First-principles data

According to DFT (PBEsol), Ca2RhNi3Sb4 (C222, #21) has a mean density of states in a window of roughly ±0.4 eV centred on EF of 0.599 states/eV per atom. At the DFT (PBEsol) level, the (100) SrFeRhAs2 surface (I-4m2, #119) (film thickness 6.0 Å) shows an E_vac − EF of 3.92 eV. At the HSE06 hybrid DFT level, InAsS2Se2 (C2, #5) shows a theoretical electronic band gap of 2.34 eV. Experiment gives GeO2 (quartz, P3121) a refractive index of 1.735. At the HLE16 level, alpha-PbO2-type germanium dioxide (Pbcn, #60) shows a strong-absorption edge at α = 10 × 10⁴ cm⁻¹ of 4.978 eV, a reflectance at 589 nm of 11.74 %, a n at 589 nm of 2.042, a k (589 nm) of 0.001, a n at 193 nm of 2.270 and a k (193 nm) of 0.410. At the r²SCAN+rVV10 level, a Cl-for-O substitution (Cl_O) in MoOBr4 (I4, #79) (substituted fraction x = 1/5) shows a net spin magnetisation per cell of 1 Bohr magnetons and a max. atomic spin moment ms of 0.322 Bohr magnetons. At the optB88-vdW level, the (001) Ir2Ni8Zn surface (C2/m, #12) (film thickness 10.9 Å) shows an E_vac − EF of 4.72 eV. At the r2SCAN meta-GGA level, the (100) surface of MgPt2Al (I4/mmm) (6.1 Å film) shows a mean density of states in a window of roughly ±0.2 eV centred on EF of 0.387 states/eV per atom. According to PET-OMat-S (machine-learned potential), a neutral Sb vacancy (V_Sb) (7-fold site) in Ba7Sb4O (C2/m, #12) (vs. pure elements, 36 atoms/cell) has a formation enthalpy of 2.89 eV. According to r²SCAN+SOC, a Pt-for-Ge substitution (Pt_Ge) in A15 Cr3Ge (substituted fraction x = 1/8) has a mean density of states in a window of roughly ±0.4 eV centred on EF of 0.751 states/eV per atom. According to r2SCAN meta-GGA, Ga4AsBi3 (P-43m) has a lattice parameter along the a axis of 6.181 Å. At the r²SCAN+rVV10 level, a Li-for-Ge substitution (Li_Ge) in thortveitite-type indium germanate (substituted fraction x = 1/6) shows a net spin magnetisation per cell of 3 Bohr magnetons and a max. atomic spin moment ms of 0.838 Bohr magnetons. At the HSE06 hybrid DFT level, Co3NiAg2Sb8 (Cm, #8) shows a mean density of states in a window of roughly ±0.4 eV centred on EF of 0.384 states/eV per atom. According to DFT (PBEsol), MgMnC2O6 (R-3, #148) has a theoretical max. energy gap near EF of 2.203 eV and a theoretical E_LUMO − E_HOMO of 2.203 eV. Experiment gives B2S2O9 (C2) a = 7.76, b = 4.166, c = 8.613 Å (quoted from Logemann and Wickleder, on the paper's own axes). According to HSE06+D3, B2S2O9 (C2, #5) has a lattice parameter along the a axis of 7.771 Å, a lattice parameter b of 4.190 Å, a c-axis lattice parameter of 8.664 Å, a theoretical density of 2.713 g cm⁻³, a mean distance to the closest neighbouring atom of 1.434 Å and a conventional unit-cell parameter β of 94.45 °. At the r2SCAN meta-GGA level, the (010) surface of RbVCl6 (C2/m) (13.8 Å film) shows a γ_surf of 0.06 J/m^2. At the DFT (PBEsol) level, the (010) Zr8CN2 surface (C2/m, #12) (film thickness 7.7 Å) shows an E_vac − EF of 3.10 eV.